| Crystal | Space group | Theory | Mean atomic volume [Å3/atom] | lab value |
|---|---|---|---|---|
| CoFe | C2/m | DFT (r2SCAN) | 11.4 | CoFe (Pm-3m): volume 11.66 Å³/atom (diffraction) |